Calculated properties

SCAN predicts that Sr2TiAlO6 in Fm-3m has an electronic density of states near the Fermi level (within about 0.2 eV) of 0.420 states/eV per atom. PBEsol+SOC predicts that MnTiF6 in R-3, no. 148 has a magnetic moment of 0.62 Bohr magnetons per atom. PBEsol predicts that BaLaAg2Sn2 in P-3m1, no. 164 has a formation energy from the elements of -0.61 eV atom⁻¹. HSE06 gives GeSiO4 in Cmmm a theoretical direct band gap of 5.260 eV. HSE06 predicts that BaSrInGaAl2 in Imm2, no. 44 has a theoretical band-gap energy of 0.00 eV. PBEsol gives PbCO2Cl in C2/m, no. 12 (+1% biaxial strain in the (010) plane) (remark: without LO-TO splitting) a maximum zone-center phonon frequency (no LO-TO splitting) of 1626 1/cm. MACE-MPA-0 (machine-learned potential) predicts that Ag2InAlS2Se2 in P1, no. 1 has a bulk modulus B of 49 GPa. Measurements on unstrained ZnS (P63mc) find a volume of 19.81 Å³/atom (diffraction). r²SCAN+rVV10 gives ZnS in P3m1, no. 156 (+2% biaxial strain in the (11-20) plane) a mean atomic volume of 19.8 Å^3/atom. HLE17 predicts that RbSbTe2 in R-3m has a theoretical direct band gap of 1.513 eV. r2SCAN gives Zr2PtSi2 in P4/mbm, no. 127 a mean atomic volume of 16.8 Å^3/atom. HISS+SOC gives Al2InGaAsSb3 in Amm2, no. 38 (on the lattice of Al2InGaPSb3) a theoretical band-gap energy of 0.19 eV. r2SCAN predicts that Hf2V2N3 in I4/mmm, no. 139 has a mean atomic volume of 11.4 Å^3/atom.